Q: What does GGA-PBE give for MgPbBi2 (space group P4/mmm)?
A: The computed band gap is 0.00 eV.

Q: What does HSE give for InAlO3 (space group R3c)?
A: The computed band gap is 3.85 eV.

Q: What does r2SCAN+rVV10 give for Nb3IrSi4 (space group Pm)?
A: The computed band gap is 0.00 eV.

Q: What does r²SCAN give for CdMnO2 (space group C2/m)?
A: The computed band gap is 0.00 eV.

Task: estimate the MS2 result for InHgO (space group P4/mmm) (in the InNaO lattice).
Answer: computed band gap 0.00 eV

Task: estimate the HSE06@PBE result for HfGeO4 (space group P321) (at 0.5 gigapascals).
Answer: computed band gap 5.78 eV

Q: What does HSE06@PBE give for MgZn2O3 (space group Cm)?
A: The computed band gap is 3.15 eV.
Experimentally, MgZn2O3 (alloy, P63mc) has a band gap of 3.99 eV (film, optical transmission).

Task: estimate the GGA-PBEsol result for Ga4AlAs5 (space group I-4) (-2.4% (001) biaxial strain, out-of-plane dimension fixed).
Answer: computed band gap 1.01 eV
In the lab, Al0.2Ga0.8As (alloy, F-43m) shows a band gap of 1.76 eV (film, low temperature, -400 mV bias, photocurrent onset).

Task: estimate the r2SCAN+D3(BJ) result for InGaTe2 (space group P6_3mc).
Answer: computed band gap 0.31 eV

Q: What does LDA give for Pd2Si (space group I4/mmm)?
A: The computed band gap is 0.00 eV.
When Pd2Si (P-62m) is measured, the band gap is 0 eV (a metal, no gap).

Task: estimate the GGA-PBEsol result for Pd4Au3Ag2In3 (space group P-3m1) (at 12 gigapascals).
Answer: computed band gap 0.00 eV

Task: estimate the r²SCAN result for WC-type NbN (space group P-6m2) ((0001) in-plane biaxial strain of -4.5%).
Answer: computed band gap 0.00 eV
In the lab, unstrained NbN (δ, cubic, Fm-3m) shows a band gap of 0 eV (a metal, no gap).

Q: What does PBE0@PBE give for Ba2ZrHfO6 (space group Fm-3m)?
A: The computed band gap is 5.88 eV.

Q: What does rSCAN give for Hg2SeTe (space group P3m1)?
A: The computed band gap is 0.00 eV.

Task: estimate the PBEsol+D3(BJ) result for fluorite-type Al2Cu (space group Fm-3m) (-3% biaxial strain in the (001) plane).
Answer: computed band gap 0.00 eV
In experiments on unstrained Al2Cu (Al2Cu type, I4/mcm), the band gap is 0 eV (a metal, no gap).

Task: estimate the HSE result for SrMn2As2 (space group P-3m1) (magnetic moments reversed on every other (11-20) plane).
Answer: computed band gap 0.99 eV